Computed values

MnO [R3̄m], Cl substitutional on O, substituted fraction x = 1/14
functional: vdW-DF
calculated widest gap near the Fermi level: 1.214 eV
calculated gap between filled and empty levels: 0.000 eV
expt.: undoped MnO (Fm-3m): band gap 3.6 eV

ordered Al₀.₂₅In₀.₇₅N [P4̄3m]
functional: DFT (LDA)
calculated widest gap near the Fermi level: 0.536 eV
calculated gap between filled and empty levels: 0.536 eV

GaAl2N3 [P3m1]
functional: DFT-PBE
calculated widest gap near the Fermi level: 3.166 eV
calculated gap between filled and empty levels: 3.166 eV
expt.: GaAl2N3 (alloy, P63mc): band gap 4.87 eV (film, optical transmittance and reflectance)

ZnSiO₃ [Ibam], Mg substitutional on Zn, substituted fraction x = 1/8
functional: PBE0
calculated widest gap near the Fermi level: 6.233 eV
calculated gap between filled and empty levels: 6.233 eV